compound & symmetry & system & functional & remark & result & lab value \\
\hline
HfSiO4 & P21 & - & GGA-PBEsol & - & formation energy -3.01 eV per atom & HfSiO4 (I41/amd): formation enthalpy -2050 kJ/mol, or -3.542 eV/atom (powder, 298 K, drop solution calorimetry) \\
ZrTe5 & - & neutral Te vacancy (next to 4 Te and 2 Zr) in a sheet, 36-atom cell & GGA-PBE & doubtful & work function 4.47 eV & - \\
Cd2SnO4 & Fd-3m & - & SevenNet-l3i5 (machine-learned potential) & - & volume 14.5 Å³ per atom & Cd2SnO4 (Pbam): volume 12.51 Å³/atom (diffraction) \\
BiSb3SeTe5 & Cm & - & GGA-PBE & - & lattice constant a 21.22 Å; lattice constant b 4.312 Å; lattice constant c 7.479 Å; density 6.310 g/cm³; mean distance to the nearest neighbour 2.996 Å; β of the conventional cell 96.77 ° & - \\
ZnIn2Te3Se & Cm & - & r²SCAN & - & mean distance from Se to its 3 nearest neighbours 2.584 Å; mean distance from Te to its 3 nearest neighbours 2.762 Å & - \\
ordered Ge0.5Si0.5O2 & C2221 & In on the Ge site (InGe), on 1 of 4 sublattice sites & GGA-PBEsol & doubtful & net spin moment of the cell 1 μB & - \\
ordered ZnS0.5Te0.5 & R3m & (11-20) face, slab thickness = 8.2 Å & HSE06@PBE & - & electron affinity 3.43 eV & - \\
CsCl-type FeAl & - & (110) face, slab thickness = 8.1 Å & SevenNet-l3i5 (machine-learned potential) & - & surface energy 1.60 J/m² & - \\
L10 MnGa & - & - & GGA-PBE & - & magnetic moment 1.23 μB per atom & - \\
In4Te2SeS & Cm & sheet, 2 layers & HSE06@PBE & doubtful & electron affinity 4.09 eV & - \\
SrCu2Sb2 & P4/nmm & - & GGA-PBE & - & lattice constant a 4.587 Å; lattice constant c 10.87 Å & a = 4.516, c = 10.901 Å (CaBe2Ge2-type tetragonal, 300 K, powder XRD) \\
ordered Si0.5Ge0.5 & Pm & neutral O in an interstitial position (O_i), 32-atom supercell, Ge-rich conditions & GGA-PBE & - & formation energy -1.90 eV & - \\
Cu2GaInO4 & P-3m1 & neutral Ga vacancy, 32-atom cell & PW91 & - & net spin moment of the cell 3 μB; largest spin moment on one atom 0.215 μB & - \\
alpha-Ga2O3 & R-3c & - & HSE & - & calculated widest gap near the Fermi level 4.522 eV; calculated gap between filled and empty levels 4.522 eV & band gap 5.1 eV (α, corundum) \\
Mg4SnSiO8 & F-43m & - & SevenNet-0 (machine-learned potential) & - & formation energy -2.50 eV per atom & - \\
anti-rutile Ti2N & - & (001) face, slab thickness = 7.5 Å & MACE-MPA-0 (machine-learned potential) & - & surface energy 2.58 J/m² & - \\
L12 PtNi3 & Pm-3m & (111) face, slab thickness = 8.4 Å & MEAM (force field) & - & surface energy 1.61 J/m² & - \\
SnGeSi4 & Imm2 & - & GGA-PBE & - & formation energy 0.10 eV per atom & - \\
Au2Cu & P-3m1 & (0001) face, slab thickness = 6.6 Å & LDA (VWN) & - & calculated band gap 0.00 eV & - \\
SnGeRhVTe6 & - & nanosheet & GGA-PBE & - & largest spin moment on one atom 1.924 μB & - \\
ordered Cd0.2Hg0.8Te & I-4m2 & - & Stillinger-Weber (force field) & without LO-TO splitting & highest zone-center phonon 193 cm⁻¹ & Cd0.2Hg0.8Te (alloy, F-43m): highest zone-centre phonon 153.7 cm⁻¹ (film, 30 K, far-infrared reflectivity) \\
ordered AlP0.5As0.5 & R3m & (11-20) face, slab thickness = 9.9 Å & GGA-PBE & - & surface energy 0.80 J/m² & - \\
TiPdZn2 & P4/mmm & (110) surface, 8.5 Å film & GGA-PBEsol & - & density of states within about 0.2 eV of the Fermi level 0.881 states/eV per atom & - \\
TaBi & I41md & - & GGA-PBE & - & lattice constant a 3.839 Å; lattice constant c 12.59 Å; density 13.96 g/cm³; mean distance to the nearest neighbour 2.880 Å; mean distance from Ta to its 6 nearest neighbours 2.889 Å & - \\